Benchmark for Na7In3Se8 (P-1)

Volume: calculated: r²SCAN+rVV10 25.78 Å³/atom | expt.: 26.41 Å³/atom (diffraction)